## GaBP2 (R3m)
PBEsol results
directionally averaged hole effective mass (harmonic mean): 0.265 mₑ

## NaLiAu2Ge2 (Imm2), +0.8% biaxial strain in the (100) plane
r²SCAN results
electronic DOS in a window of about ±0.2 eV centered on the Fermi energy: 0.256 states/eV per atom
strain energy: 0.426 meV per atom
average in-plane stress (tensile positive): 0.525 GPa

## Pb2 S3 Se1 Sn2 (#8)
SevenNet-l3i5 (machine-learned potential) results
remark: without LO-TO splitting
highest optical phonon frequency at Γ: 215 cm⁻¹

## Al2 As1 In4 N4 P1 (#8), +2% [010] uniaxial strain
mBJ results
calculated bandgap: 0.3 eV

## half-Heusler MnAuSb
r²SCAN results
remark: not the ground state; without LO-TO splitting
highest optical phonon frequency at Γ: 141 cm⁻¹

## C2 Ge1 O6 (#5)
MACE-MPA-0+D3(BJ) (machine-learned potential) results
formation energy per atom: -1.3 eV atom⁻¹

## Pb2ZrHfO6 (R3m)
PBE results
remark: doubtful
directionally averaged hole effective mass (harmonic mean): 0.930 mₑ

## Se2 Te2 V1 W1 (#187), spin-paired calculation
rev-vdW-DF2 results
unit-cell edge length a: 3.439 angstrom
cell parameter along the c axis: 13.05 angstrom
mass density: 8.050 g/cm³
average nearest-neighbor distance: 2.618 angstrom

## cubic cesium tin bromide (#221), biaxially strained by +2.4% in the (111) plane
PBEsol results
unit-cell edge length a: 5.788 angstrom
mass density: 4.215 g/cm³
average nearest-neighbor distance: 3.119 angstrom
shortest center-to-vertex distance in the Br coordination polyhedron: 2.894 angstrom
maximum first-shell Br–neighbour separation r_max: 2.894 angstrom
strain perpendicular to the (111) plane: -3.041 %
experiment: unstrained CsSnBr3 (cubic perovskite, Pm-3m): a = 5.803 Å (300 K, powder XRD)

## orthorhombic sodium hydroxide
PBE results
formation energy per atom: -1.3 eV atom⁻¹
experiment: formation enthalpy -425.61 kJ/mol (298.15 K)

## Cu5 Lu1 (#216), biaxially strained by -2% in the (001) plane
PBEsol results
electronic DOS in a window of about ±0.2 eV centered on the Fermi energy: 0.515 states/eV per atom
strain energy: 5.925 meV per atom
average in-plane stress (tensile positive): -3.798 GPa

## Bi1 Co1 Pr1 (#62)
PBE results
atomic volume: 23 Å³ per atom

## As1 B1 In1 Sb1 (#160), using the GaBAsSb cell parameters
LDA results
electronic DOS in a window of about ±0.2 eV centered on the Fermi energy: 0.338 states/eV per atom
mean Fermi velocity ⟨v_F⟩: 9.465 10⁵ m/s

## Cd2 Li1 (#191)
PET-OMat-S (machine-learned potential) results
remark: without LO-TO splitting
highest optical phonon frequency at Γ: 188 cm⁻¹

## Bi1 N2 Th2 (#139)
optB86b-vdW results
formation energy per atom: -1.6 eV atom⁻¹

## lanthanum yttrium oxide (LaYO₃) (#156)
HSEsol results
calculated bandgap: 5.5 eV